First-principles data

According to SevenNet-0 (machine-learned potential), the hafnium zirconium titanium oxide HfZr₂TiO₈ (space group Cm) (-1.2% axial strain in the [100] direction) has a V/N of 13.9 Å^3/atom.
According to PET-OMat-S+D3(BJ) (machine-learned potential), I-AuBr (ε_biax = +2% in the (110) plane) has a V/N of 28.3 Å^3/atom. Measurements on unstrained AuBr (I41/amd) find a volume of 27.85 Å³/atom (diffraction).